Simulation summary

crystal; symmetry; case; lab value; theory; mean atomic volume [Å^3/atom]
iridium monosilicide (IrSi); Pm3̄m; -; IrSi (Pnma): volume 13.99 Å³/atom (diffraction); PBE; 13.6
YZn₂Si₂ (yttrium zinc silicide); P3̄m1; -; -; PBEsol; 18.8
TiCoSi₄ (titanium cobalt silicide); Amm2; -; -; PBEsol; 12.7
AlIn₄N₃As₂; R3m; -; -; LAK; 19.7
BAlSb₂; R3m; -; -; LDA; 22.8
HfNbSe4; P2/m; at 4 GPa; -; r2SCAN+D3(BJ); 21.4
NiAl2; I4/mmm; -; -; PW91; 13.4
violarite (Ni₂FeS₄); -; -1.5% biaxial strain in the (111) plane; unstrained Ni2FeS4 (Fd-3m): volume 15.14 Å³/atom (diffraction); CHGNet 0.3.0 (machine-learned potential); 14.6
Cs₆OCl₄; R3̄c; -1.6% uniaxial strain along [11-20]; unstrained Cs6OCl4 (R-3c): volume 38.18 Å³/atom (diffraction); PET-OMAD-S (machine-learned potential); 37.0
Ni₂Cu₃ intermetallic; C2/m; -; -; PET-OMAD-S (machine-learned potential); 10.9
Ni₂Cu₅ intermetallic; R3̄m; -1.2% biaxial strain in the (0001) plane; -; MEAM (force field); 11.3
AlGaBP₃; P6₃mc; -; -; PBE+D3(BJ); 15.7
Pb₃Zr₂Te₇ (lead zirconium telluride); I4/mmm; -; -; PET-OMAD-S (machine-learned potential); 32.5
ZrTi3O8; C222; +0.8% biaxial strain in the (010) plane; -; PET-MAD-S 1.6+D3(BJ) (machine-learned potential); 12.1
Pt₃Zn₃Sn₂ intermetallic; R3m; -; -; RPBE; 20.4
Ni3S2; R32; -; volume 13.50 Å³/atom (diffraction); PBE; 13.5
NbInS₂Se₂; Pm; +0.75% uniaxial strain along [001]; -; rev-vdW-DF2; 24.3
MoSnS4; P-6m2; -; -; rVV10; 20.7
LaNi3B4O12; R32; -; -; PBEsol; 9.5
ScAl2N3; P3m1; -1% biaxial strain in the (0001) plane; -; PET-OMat-S (machine-learned potential); 11.8
KCr3O8; C2/m; +2% uniaxial strain along [001]; unstrained KCr3O8 (C2/m): volume 14.89 Å³/atom (diffraction); CHGNet 0.3.0 (machine-learned potential); 16.1
HfNiZn₅ intermetallic; P4/mmm; -; -; PBE; 15.9
CuSnPbBr₆ (copper tin lead bromide); P312; at 8 GPa; -; PET-OMAD-S (machine-learned potential); 24.8
TiSi₃O₈; P3m1; -; -; MACE-MPA-0+D3(BJ) (machine-learned potential); 18.8